Simulation summary

compound, space group, theory, formation energy [eV per atom], lab value
Ti2CO, R-3m, r²SCAN, -1.96, -
Bi2O2Se, I4/mmm, r²SCAN, -1.05, "formation enthalpy = -437.7 kJ/mol, or -0.9072 eV/atom (298 K, temperature dependence of measured decomposition pressure)"
RbAu2PO4, I-42d, r²SCAN, -1.40, -
Ti3Ta2Ge3, P63/mcm, r²SCAN, -0.58, -